DFT results

Crystal, Space group, Case, Method, Remark, Result, lab value
monoclinic Sr2SeSO2, "Cm, #8", -, PBEsol, "doubtful: the cells may differ in a second way, such as a distortion that only some of them made, so their differences needn't come from the stated change", density 4.166 g/cm³; mean distance to the nearest neighbour 2.011 Å, -
rhombohedral PbSnSbBi, "R3m, #160", at 1.5 GPa, PBE, -, volume 31.4 Å³ per atom, -
trigonal Cd3Hg3SSe5, "P3m1, #156", -, HSE06, -, computed band gap 0.60 eV, -
Cs2ClBr, P4/mmm, -, MACE-MPA-0 (machine-learned potential), -, formation energy -1.95 eV per atom, -
orthorhombic TiTaNb2Rh4, "Amm2, #38", -, PBEsol, -, computed band gap 0.00 eV, -
cubic Sc3YN, "Pm-3m, #221", -, PBE, -, density of states within about 0.2 eV of the Fermi level 1.722 states/eV per atom, -
orthorhombic GeSi2O6, "C222, #21", +3.6% biaxial strain in the (100) plane, HSE06@PBE, -, computed band gap 6.19 eV, -
Pb3ZrTi2O9, Pmm2, +1% biaxial strain in the (001) plane, SevenNet-0+D3(BJ) (machine-learned potential), -, volume 13.7 Å³ per atom, -
monoclinic NaLi3H8N4, "C2, #5", -, r2SCAN, -, lowest optical phonon at the zone centre (negative if imaginary) 27.45 cm⁻¹, -
hexagonal ZrCo6Ge3Si3, "P-6m2, #187", "+2.4% biaxial strain in the (0001) plane, other dimensions held", r2SCAN, -, mean distance to the nearest neighbour 2.393 Å; shortest distance from Ge to its first shell of neighbours 2.371 Å; longest distance from Ge to its first shell of neighbours 2.440 Å, -
trigonal InScN2, "P3m1, #156", -, PBE0, -, computed smallest direct gap 3.181 eV, -
AlB5P6, Amm2, -, PET-OMat-S+D3(BJ) (machine-learned potential), -, volume 16.8 Å³ per atom, -
monoclinic GeSi2N4, "Cc, #9", +1% uniaxial strain along [010], PBE, doubtful, hole mass (harmonic mean over directions) 1.341 m_e, -
cubic GeTiO4, "F-43m, #216", -1.5% biaxial strain in the (001) plane, PET-OMat-S (machine-learned potential), -, volume 23.0 Å³ per atom, -
B1 RbH, -, -1% biaxial strain in the (001) plane, PBEsol, -, computed smallest direct gap 2.668 eV, "unstrained RbH (Fm-3m): optical gap = 4.91 eV (at an unstated temperature, by optical transmission)"
trigonal GaAlP2, "P3m1, #156", -, GFN1-xTB (tight binding), -, shear modulus (Hill average) 37.55 GPa; Young's modulus (Hill average) 95.24 GPa; elastic constant C11 123.3 GPa; elastic constant C12 47.00 GPa; elastic constant C13 32.56 GPa; elastic constant C33 145.2 GPa, -
VWSe4, -, 2D sheet, PBEsol, -, lattice constant a 3.265 Å; lattice constant b 5.693 Å; mean distance to the nearest neighbour 2.487 Å; height between the outermost atoms 3.264 Å; shortest distance from Se to its first shell of neighbours 2.468 Å; longest distance from Se to its first shell of neighbours 2.519 Å, -
hexagonal TaNbP2, "P-6m2, #187", -, PET-OMat-S (machine-learned potential), -, volume 16.1 Å³ per atom, -
tetragonal Mg2Cu3O5, "I-4m2, #119", at 12 GPa, PBE, -, net magnetic moment 0.27 μB per atom, -
monoclinic CdZn3STe3, "Pm, #6", +2% biaxial strain in the (001) plane, Stillinger-Weber (force field), -, volume 27.9 Å³ per atom, -
tetragonal Fe3Co3Mg2C2, "P4mm, #99", -, PBEsol, -, density 6.547 g/cm³; mean distance to the nearest neighbour 2.023 Å; lattice constant a 3.752 Å; lattice constant c 7.513 Å; mean distance from the Mg site to its 12 nearest neighbours 2.654 Å, -
orthorhombic SnPtS3Se, "Ima2, #46", -, r2SCAN, -, formation energy -0.47 eV per atom, -
tetragonal Ta3W2Al5, "P4/mmm, #123", -, LDA, -, formation energy -0.08 eV per atom, -
monoclinic WTeMo2O12, "Cm, #8", -0.5% biaxial strain in the (001) plane, PBEsol, -, "energy relative to the unstrained cell 1.003 meV/atom; mean in-plane stress, positive in tension -2.014 GPa", -